First-principles data

full-Heusler Co2FeSi, +3% uniaxial strain along [111], other dimensions held
functional: PBEsol
orbital moment of the most magnetic element: 0.071 μB
energy relative to the unstrained cell: 11.15 meV/atom
uniaxial stress, positive in tension: 10.95 GPa

Ta [Im-3m], +0.5% biaxial strain in the (111) plane
functional: GAM
volume: 18.5 Å³ per atom
expt.: unstrained Ta (Im-3m): volume = 18.06 Å³/atom (diffraction)

tetragonal InGaAlN3 [I4mm]
functional: r²SCAN
volume: 10.9 Å³ per atom

tetragonal FeGeO2 [P4/nmm], on the lattice of SnGeO2
functional: HSE06
net magnetic moment: 1.00 μB per atom

monoclinic Hf2PtSe3Te3 [Cm]
functional: rev-vdW-DF2
volume: 26.3 Å³ per atom

pyrite-type NiP2
functional: PBEsol
Poisson's ratio (Hill average): 0.241
longitudinal speed of sound in a polycrystal: 7.718 km/s
transverse speed of sound in a polycrystal: 4.507 km/s
elastic Debye temperature: 631.2 K

tetragonal ZrMn2Pd9 [P4/mmm], +2.4% uniaxial strain along [100]
functional: AM05
density of states within about 0.4 eV of the Fermi level: 0.733 states/eV per atom
spin polarisation near the Fermi level: 9.61 %
largest spin moment on one atom: 3.952 μB

VSnS2Se2 [C2/m]
functional: r2SCAN+rVV10
density of states within about 0.2 eV of the Fermi level: 0.334 states/eV per atom
spin polarisation near the Fermi level: 68.50 %
largest spin moment on one atom: 1.309 μB

monoclinic Pb2CdO2I2 [C2/m]
functional: rVV10
mean electron effective mass: 0.44 electron masses

trigonal ScSiS3 [P-31m]
functional: HSE06+D3
volume: 21.8 Å³ per atom

orthorhombic Ti2Rh2Co2ZnAl [Imma]
functional: MACE-MPA-0 (machine-learned potential)
formation energy: -0.69 eV per atom

orthorhombic Y4Co3Zn [Pmm2], +1% biaxial strain in the (010) plane, other dimensions held
functional: r²SCAN
remark: doubtful: it relaxed to a cell whose proportions differ from the given one's by over 8%
density of states within about 0.2 eV of the Fermi level: 0.697 states/eV per atom
spin polarisation near the Fermi level: -25.38 %
largest spin moment on one atom: 1.617 μB
energy relative to the unstrained cell: 1.818 meV/atom
mean in-plane stress, positive in tension: 1.264 GPa

rhombohedral GeC [R3m]
functional: HSE06
theoretical band gap: 2.84 eV

rhombohedral CdHg3S4 [R3m]
functional: r²SCAN
volume: 26.0 Å³ per atom

monoclinic Fe3Si4 [C2/m], spins ferromagnetic
functional: SCAN
net magnetic moment: 0.74 μB per atom

MnNiSi [P63/mmc], at 6 GPa
functional: HSE06
net magnetic moment: 1.32 μB per atom
expt.: MnNiSi (phase not stated) at ambient pressure: saturation moment per atom = 0.837 μB (4.2 K, at 21.6 kOe)

tetragonal ScRhAuSn [I-4m2]
functional: BEEF-vdW
remark: doubtful: it relaxed to a cell whose proportions differ from the given one's by over 8%
density of states within about 0.2 eV of the Fermi level: 0.603 states/eV per atom
mean Fermi velocity: 4.575 10⁵ m/s

Zr4TiSe5 [C2/m]
functional: r²SCAN
density of states within about 0.2 eV of the Fermi level: 0.505 states/eV per atom

CaAg2S2 [P-3m1], at 5 GPa
functional: WC+SOC
hole mass (harmonic mean over directions): 0.367 m_e

Ti6AlGa2N3 [C2/m], on the lattice of Zr6AlGa2N3
functional: r²SCAN
density of states within about 0.4 eV of the Fermi level: 0.620 states/eV per atom

Ti3Ir2NiPb2Si [Amm2]
functional: rev-vdW-DF2
density of states within about 0.2 eV of the Fermi level: 0.728 states/eV per atom

rhombohedral LiLa2FeO6 [R-3], -0.75% uniaxial strain along [0001]
functional: HISS
remark: not the ground state
net magnetic moment: 0.30 μB per atom

TiFePtZn [F-43m]
functional: r²SCAN
density of states within about 0.4 eV of the Fermi level: 0.301 states/eV per atom

monoclinic Sr2CaCl6 [C2/m]
functional: PBEsol+D3(BJ)
mean electron effective mass: 1.06 electron masses